Crystal  Space group  Case  Method  Result  experiment
zinc-blende InP  No. 216  (001) plane strained biaxially by -0.75%  PBEsol  crystal density 4.798 g/cc; mean nearest-neighbour (NN) spacing 2.540 Å; smallest first-neighbour distance of indium 2.540 Å; maximum distance from In to its first-shell neighbors 2.540 Å; out-of-plane strain normal to (001) 0.833 %  unstrained InP (F-43m): density = 4.79 g/cm³ (300 K)
HfTi<sub>2</sub>C<sub>3</sub>  No. 139  -  PBEsol  crystal density 7.978 g/cc; mean nearest-neighbour (NN) spacing 2.138 Å; lattice parameter along the a axis 3.129 Å; unit-cell parameter c 13.19 Å; mean distance between the titanium site and the 6 closest atoms 2.198 Å  -
rock-salt ScSe  -  -  PBEsol  crystal density 5.240 g/cc; mean nearest-neighbour (NN) spacing 2.698 Å; lattice parameter along the a axis 5.396 Å; mean distance between the scandium site and the 6 closest atoms 2.698 Å  a = 5.398 Å (NaCl type, 298 K)
LaB<sub>6</sub>  No. 221  (001) plane strained biaxially by -2.4%  PBEsol  crystal density 5.029 g/cc; mean nearest-neighbour (NN) spacing 1.812 Å; smallest first-neighbour distance of boron 1.604 Å; maximum distance from B to its first-shell neighbors 1.739 Å; out-of-plane strain normal to (001) 0.275 %  unstrained LaB6 (Pm-3m): density = 4.7 g/cm³
RbLiSe  No. 129  -  PBEsol  crystal density 3.679 g/cc; mean nearest-neighbour (NN) spacing 2.899 Å; lattice parameter along the a axis 4.562 Å; unit-cell parameter c 7.435 Å; mean distance between the selenium site and the 4 closest atoms 2.650 Å  -
Cu3Au-type Pt<sub>3</sub>Zn  -  -  PBEsol  crystal density 18.57 g/cc; mean nearest-neighbour (NN) spacing 2.740 Å; lattice parameter along the a axis 3.875 Å; mean distance between the zinc site and the 12 closest atoms 2.740 Å  a = 3.893 Å (diffraction)
LiI  No. 225  (001) plane strained biaxially by +1.5%  PBEsol  crystal density 4.233 g/cc; mean nearest-neighbour (NN) spacing 2.926 Å; smallest first-neighbour distance of iodine 2.926 Å; maximum distance from I to its first-shell neighbors 2.995 Å; out-of-plane strain normal to (001) -0.866 %  unstrained LiI (Fm-3m): density = 4.061 g/cm³ (single crystal, 298 K)
Nb<sub>2</sub>AlC MAX phase  -  -  PBEsol  crystal density 6.519 g/cc; mean nearest-neighbour (NN) spacing 2.340 Å; lattice parameter along the a axis 3.091 Å; unit-cell parameter c 13.84 Å; mean distance between the aluminum site and the 12 closest atoms 2.973 Å  density = 6.34 g/cm³ (polycrystal), a = 3.107, c = 13.888 Å (X-ray diffraction)
Li<sub>2</sub>PtIn  No. 216  -  PBEsol  crystal density 8.644 g/cc; mean nearest-neighbour (NN) spacing 2.723 Å; lattice parameter along the a axis 6.290 Å; mean distance between the platinum site and the 8 closest atoms 2.723 Å  -
Sr<sub>2</sub>TeO  No. 123  -  PBEsol  crystal density 4.662 g/cc; mean nearest-neighbour (NN) spacing 3.047 Å; average distance d<sub>avg</sub> from O to the 6 nearest atoms 3.051 Å; average distance d<sub>avg</sub> from Te to the 6 nearest atoms 3.051 Å  -
carobbiite (KF)  -  (001) plane strained biaxially by +3%  PBEsol  crystal density 2.459 g/cc; mean nearest-neighbour (NN) spacing 2.624 Å; smallest first-neighbour distance of fluorine 2.624 Å; maximum distance from F to its first-shell neighbors 2.734 Å; out-of-plane strain normal to (001) -1.170 %  unstrained KF (carobbiite, Fm-3m): density = 2.48 g/cm³
VWCP  No. 160  -  r²SCAN  crystal density 9.545 g/cc; mean nearest-neighbour (NN) spacing 2.181 Å; lattice parameter along the a axis 3.102 Å; unit-cell parameter c 17.40 Å; mean distance between the phosphorus site and the 6 closest atoms 2.565 Å  -
CsAu<sub>3</sub>Te<sub>2</sub>  No. 164  -  r²SCAN  crystal density 7.566 g/cc; mean nearest-neighbour (NN) spacing 2.842 Å; lattice parameter along the a axis 6.764 Å; unit-cell parameter c 5.423 Å; mean distance between the tellurium site and the 3 closest atoms 2.604 Å  -
AgCl  No. 186  -  PBEsol  crystal density 4.678 g/cc; mean nearest-neighbour (NN) spacing 2.542 Å; lattice parameter along the a axis 4.196 Å; unit-cell parameter c 6.672 Å; mean distance between the chlorine site and the 4 closest atoms 2.548 Å  AgCl (cerargyrite, Fm-3m): density = 5.6 g/cm³
ScGaN2  R-3m  -  PBEsol  crystal density 5.749 g/cc; mean nearest-neighbour (NN) spacing 2.163 Å; lattice parameter along the a axis 3.109 Å; unit-cell parameter c 14.77 Å; mean distance between the gallium site and the 6 closest atoms 2.150 Å  -
NbVRuC  No. 187  -  r²SCAN  crystal density 8.487 g/cc; mean nearest-neighbour (NN) spacing 2.231 Å; lattice parameter along the a axis 2.961 Å; unit-cell parameter c 13.24 Å; mean distance between the vanadium site and the 3 closest atoms 2.020 Å  -
FeB-type LaSi  -  -  PBEsol  crystal density 5.601 g/cc; mean nearest-neighbour (NN) spacing 2.801 Å; lattice parameter along the a axis 8.352 Å; lattice constant b 3.961 Å; unit-cell parameter c 5.987 Å; mean distance between the lanthanum site and the 7 closest atoms 3.168 Å  density = 5.43 g/cm³ (X-ray), a = 8.38, b = 3.99, c = 6.02 Å (diffraction, on the paper's own axes)
CaIrSi3  I4mm  -  PBEsol  crystal density 6.150 g/cc; mean nearest-neighbour (NN) spacing 2.494 Å; lattice parameter along the a axis 4.168 Å; unit-cell parameter c 9.842 Å; mean distance between the calcium site and the 17 closest atoms 3.219 Å  a = 4.183, c = 9.873 Å (tetragonal, noncentrosymmetric CeRhSi3 type, 100 K, synchrotron powder XRD)
fcc Cu  -  (001) plane strained biaxially by -2.25%  PBEsol  crystal density 9.495 g/cc; mean nearest-neighbour (NN) spacing 2.462 Å; smallest first-neighbour distance of copper 2.462 Å; maximum distance from Cu to its first-shell neighbors 2.528 Å; out-of-plane strain normal to (001) 2.912 %  unstrained Cu (fc cubic, Fm-3m): density = 8.96 g/cm³ (293 K)
rock-salt ScN  No. 225  -  PBEsol  crystal density 4.396 g/cc; mean nearest-neighbour (NN) spacing 2.233 Å; lattice parameter along the a axis 4.466 Å; mean distance between the nitrogen site and the 6 closest atoms 2.233 Å  density = 4.21 g/cm³ (B1), a = 4.502 Å (rocksalt)
ordered Cd<sub>0.75</sub>Mg<sub>0.25</sub>S  No. 115  -  PBEsol  crystal density 4.200 g/cc; mean nearest-neighbour (NN) spacing 2.496 Å; lattice parameter along the a axis 4.101 Å; unit-cell parameter c 11.51 Å; mean distance between the magnesium site and the 4 closest atoms 2.449 Å  -
A15 V<sub>3</sub>Sn  -  -  PBEsol  crystal density 7.662 g/cc; mean nearest-neighbour (NN) spacing 2.523 Å; lattice parameter along the a axis 4.901 Å; mean distance between the tin site and the 12 closest atoms 2.740 Å  a = 4.96 Å (X-ray diffraction)
CsCl-type YTl  No. 221  -  PBEsol  crystal density 9.384 g/cc; mean nearest-neighbour (NN) spacing 3.230 Å; lattice parameter along the a axis 3.730 Å; mean distance between the yttrium site and the 8 closest atoms 3.230 Å  a = 3.751 Å (diffraction)
ordered HgS<sub>0.5</sub>Se<sub>0.5</sub>  No. 156  -  PBEsol  crystal density 7.803 g/cc; mean nearest-neighbour (NN) spacing 2.579 Å; lattice parameter along the a axis 4.252 Å; unit-cell parameter c 6.962 Å; mean distance between the mercury site and the 4 closest atoms 2.607 Å  -